Calculated properties

rhombohedral KLiTaNbO6 (R3) was studied in PBE0@PBE, where its calculated band gap equals 5.19 eV.
wolframite-type ScTaO4 (-1.5% uniaxial strain along [100], other dimensions held) was studied in PBE, where its calculated band gap equals 4.11 eV.
cubic KBH4 (F-43m) (+2% uniaxial strain along [110]) was studied in GW (G₀W₀@PBE), where its calculated band gap equals 9.45 eV.
VPbS2 (P63/mmc) (on the lattice of TaPbS2) was studied in PBEsol, where its calculated band gap equals 0.00 eV.
Within PBE0@PBE, trigonal HfPtS2Se2 (P3m1) (-1% uniaxial strain along [1-100]) (remark: doubtful: the step to a band edge, which was taken from another method's bands, may not hold here) is found to have a calculated band gap of 1.83 eV.
Within PBE, tetragonal magnesium zinc oxide (MgZn2O3) (I-4m2) (+1% biaxial strain in the (100) plane, other dimensions held) is found to have a calculated band gap of 1.44 eV. When MgZn2O3 (alloy, P63mc) is measured, the band gap is 3.99 eV (film, optical transmission).
trigonal SiGe11 (P3m1) (+0.75% uniaxial strain along [11-20]) was studied in GFN1-xTB (tight binding), where its calculated band gap equals 0.00 eV.
Within HSE06@PBE, rhombohedral yttrium aluminum oxide (YAlO3) (R-3c) (+2.25% shear strain between [0001] and [1-100]) is found to have a calculated band gap of 6.86 eV.
orthorhombic HfSiO4 (Cmmm) was studied in GLLB-SC, where its calculated band gap equals 4.54 eV. In the lab, HfSiO4 (amorphous) shows a band gap of 6.0 eV.
Within PBE+D3(BJ)-ATM, zinc-blende GaN (F-43m) (-2.4% biaxial strain in the (001) plane) is found to have a calculated band gap of 1.71 eV. When unstrained GaN (cubic, F-43m) is measured, the band gap is 3.23 eV (300 K).
Within PBEsol, orthorhombic SnSeO4 (Pnma) is found to have a calculated band gap of 2.67 eV.
Within HSE06@PBE, cubic lead zirconium tin oxide (Pb2ZrSnO6) (Fm-3m) (at 2.5 GPa) is found to have a calculated band gap of 3.67 eV.
Within HSE06, tetragonal In2BAlN4 (I-4) (-2% biaxial strain in the (001) plane) is found to have a calculated band gap of 2.70 eV.
Within PBEsol, rhombohedral scandium oxide (Sc2O3) (R-3) is found to have a calculated band gap of 4.14 eV. In experiments on Sc2O3 (cubic, Ia-3), the band gap is 6.0 eV.
Within HSEsol, monoclinic In4AlN3Sb2 (Cm) is found to have a calculated band gap of 0.00 eV.
Li2TaNbO6 (R-3) was studied in PBEsol, where its calculated band gap equals 2.65 eV.
wurtzite GaP (P63mc) (at 1.5 GPa) was studied in r²SCAN+rVV10, where its calculated band gap equals 1.72 eV. In experiments on GaP (P63mc), the band gap is 2.19 eV (nanostructure, film, 10 K, photoluminescence excitation).
Mg2CdSn5O8 (Pm) (at 6 GPa) was studied in HSEsol, where its calculated band gap equals 0.19 eV.
Within vdW-DF-cx, trigonal WSnS3Se (P3m1) is found to have a calculated band gap of 0.00 eV.
Within GW (G₀W₀@PBE), rhombohedral lanthanum gallium aluminum oxide (La2GaAlO6) (R-3) is found to have a calculated band gap of 6.48 eV.
trigonal ordered Ge0.25Si0.75 (P3m1) was studied in PBE, where its calculated band gap equals 0.35 eV.
cubic ordered Sn0.125Si0.875 (P-43m) was studied in LDA (remark: doubtful: the gap is so narrow that the bands may be crossed or inverted), where its calculated band gap equals 0.14 eV.
orthorhombic tridymite (SiO2) (C2221) (+2.4% uniaxial strain along [100]) was studied in PBE, where its calculated band gap equals 5.43 eV. As measured, unstrained SiO2 (quartz, P3121) has a band gap of 9.0 eV (approximate).
monoclinic GaAl2BN4 (Pm) was studied in HSE06@PBE, where its calculated band gap equals 5.06 eV.
cubic Li-Pt-Cd compound LiPtCd2 (Fm-3m) was studied in SCAN, where its calculated band gap equals 0.00 eV.
orthorhombic TiGeO4 (Pmn21) was studied in PBE+U, where its calculated band gap equals 1.75 eV.
Within PBEsol, hexagonal barium calcium manganese oxide (BaCaMn2O6) (P-6m2) (remark: not the ground state; doubtful: the gap is so narrow that the bands may be crossed or inverted) is found to have a calculated band gap of 0.11 eV.
Within HSE06, orthorhombic In2AlSb2As (Imm2) is found to have a calculated band gap of 0.73 eV.
Within GW (G₀W₀@PBE), zinc-blende BeS (F-43m) is found to have a calculated band gap of 4.41 eV. In the lab, it shows a band gap of 5.5 eV.
Within PBEsol, 3C-SiC (F-43m) (-2% biaxial strain in the (111) plane) is found to have a calculated band gap of 1.09 eV. When unstrained SiC (3C, F-43m) is measured, the band gap is 2.23 eV.
tetragonal K2CaSiO4 (I-42m) was studied in PBE0@PBE, where its calculated band gap equals 5.83 eV.
orthorhombic zinc bismuth titanium oxide (ZnBi2TiO6) (Amm2) was studied in PBE, where its calculated band gap equals 2.92 eV.